Simulation summary

Compound, Symmetry, Case, Method, Remark, Volume [Å³ per atom], measured
tetragonal TiFe4Si3, "P4/mmm, #123", ε_biax = +1% in the (001) plane, MACE-MPA-0 (machine-learned potential), -, 11.0, -
hexagonal FeGe, P6/mmm, -, LDA, -, 13.5, FeGe (P213): volume = 12.89 Å³/atom (diffraction)
Au7Co, Fm-3m, -, PBEsol, not the ground state, 16.4, -
tetragonal CrNbF6, "P4/mmm, #123", -, r²SCAN, -, 16.7, "CrNbF6 (I4/mmm): volume = 16.22 Å³/atom (293 K, diffraction)"
trigonal Pt4MoS6Se4, "P3m1, #156", -, r2SCAN+rVV10, -, 19.9, -
rhombohedral SnSb2Te4, "R-3m, #166", -0.75% axial strain in the [1-100] direction, r2SCAN+rVV10, -, 32.6, unstrained SnSb2Te4 (R-3m): volume = 31.94 Å³/atom (diffraction)
Sb2O3, P-421c, -, MS2, -, 16.1, Sb2O3 (Fd-3m): volume = 17.10 Å³/atom (diffraction)
CdZn3GeO6, R3m, -, PBEsol, -, 11.9, -
monoclinic ordered BaSn0.75Ge2.25, "Cm, #8", +1.6% axial strain in the [001] direction, PBEsol, -, 25.4, -
Cs2Na2Mg4Sb3As, I4mm, -, HISS, -, 33.1, -
trigonal ordered Ba0.5Sr0.5ZnSn, "P-3m1, #164", -, PBEsol, -, 28.7, -
tetragonal InFeHf2, "P4/mmm, #123", -, PBEsol, doubtful, 18.1, -